{"compound": "cubic intermetallic La4Pd3PtBi4", "space_group": "P-43m, no. 215", "method": "DFT (PBEsol)", "mean atomic volume [Å^3/atom]": 27}
{"compound": "hexagonal HfTiCSb", "space_group": "P63mc, no. 186", "method": "hybrid DFT (HSE06)", "mean atomic volume [Å^3/atom]": 16}
{"compound": "TiO2(H)", "method": "PET-OMat-S (machine-learned potential)", "mean atomic volume [Å^3/atom]": 13, "experimental value": "TiO2 (P42/mnm): volume 10.39 Å³/atom (300 K, diffraction)"}
{"compound": "hexagonal chromium phosphide CrP2", "space_group": "P63/mmc, no. 194", "method": "r2SCAN0", "mean atomic volume [Å^3/atom]": 14}
{"compound": "trigonal yttrium copper antimonide YCu3Sb2", "space_group": "P-3m1, no. 164", "method": "DFT (PBEsol)", "mean atomic volume [Å^3/atom]": 18}
{"compound": "triclinic SrAs2Se3S", "space_group": "P1, no. 1", "method": "DFT (r2SCAN)", "mean atomic volume [Å^3/atom]": 29}
{"compound": "orthorhombic GeS", "space_group": "Pnma", "system": "-1.6% uniaxial strain along [001]", "method": "rVV10", "mean atomic volume [Å^3/atom]": 22, "experimental value": "unstrained GeS (Pnma): volume 20.48 Å³/atom (diffraction)"}
{"compound": "tetragonal rubidium scandium oxide RbScO2", "space_group": "P4/nmm, no. 129", "system": "under 3 GPa pressure", "method": "DFT (r2SCAN)", "mean atomic volume [Å^3/atom]": 17, "experimental value": "RbScO2 (P63/mmc) at ambient pressure: volume 14.63 Å³/atom (diffraction)"}